* tantalum niobium carbide TaNbC₂ (space group P6̄m2): r²SCAN Θ_D (elastic) 490.0 K
* BaAlGeH (space group P3m1), -2% biaxial strain in the (0001) plane: BLYP average volume per atom 23 Å³ per atom; vs expt.: unstrained BaAlGeH (P3m1): volume = 21.32 Å³/atom (300 K, diffraction)
* rock-salt SrO, biaxially strained by -1% in the (111) plane: GW (G₀W₀@PBE) theoretical E_gap 4.9 eV; vs expt.: unstrained SrO (Fm-3m): band gap = 5.7 eV
* vanadium molybdenum nitride VMoN₂ (space group P6̄m2): r²SCAN heat of formation -0.9 eV atom⁻¹
* intermetallic RhRu₃ (space group P6̄m2): LDA electronic density of states near the Fermi level (within about 0.2 eV) 0.812 states/eV per atom, average Fermi velocity 5.673 10⁵ m/s
* NaCl-type CdSe: r²SCAN electronic density of states near the Fermi level (within about 0.2 eV) 0.187 states/eV per atom, average Fermi velocity 3.064 10⁵ m/s, energy relative to wurtzite 106.6 meV per atom
* rock-salt SrTe (space group Fm-3m), +3.6% biaxial strain in the (111) plane: GGA-PBEsol bulk modulus 30 GPa; vs expt.: unstrained SrTe (Fm-3m): bulk modulus = 40 GPa
* InAl3P4 (space group R3m): rSCAN m_h* (harmonic average over directions) 0.366 mₑ
* intermetallic TiWCo₆ (space group P6̄m2): PET-OMat-S (machine-learned potential) heat of formation -0.2 eV atom⁻¹
* Si1 Sn1 (space group P6̄m2), biaxially strained by +2.25% in the (0001) plane: GFN1-xTB (tight binding) average volume per atom 28 Å³ per atom
* indium aluminum antimonide InAl₃Sb₄ (space group P4̄3m): GW (G₀W₀@PBEsol) theoretical E_gap 1.4 eV
* intermetallic TaTiMo₂ (space group Fm3̄m): GGA-PBEsol heat of formation -0.1 eV atom⁻¹
* 2H-SnS₂ (space group P3̄m1), biaxially strained by +0.5% in the (0001) plane: PBE+D3(BJ) lowest ω_opt(Γ) (< 0 if imaginary) 199.4 1/cm
* zirconium niobium carbide ZrNbC (space group R3m): SevenNet-l3i5 (machine-learned potential) C44 30.24 GPa, Poisson's ratio ν_H in the Hill approximation 0.344, longitudinal sound velocity v_l (polycrystalline) 5.658 km s⁻¹, transverse sound velocity v_t of the polycrystalline aggregate 2.758 km s⁻¹, Θ_D (elastic) 367.4 K
* lithium copper silicide LiCu₂Si (space group Fm3̄m): PET-OMAD-S (machine-learned potential) (remark: without LO-TO splitting) top zone-centre optical mode 440 1/cm
* zinc selenide ZnSe (space group Cmc2₁): GGA-PBEsol average volume per atom 22 Å³ per atom; vs expt.: ZnSe (F-43m): volume = 22.55 Å³/atom (diffraction)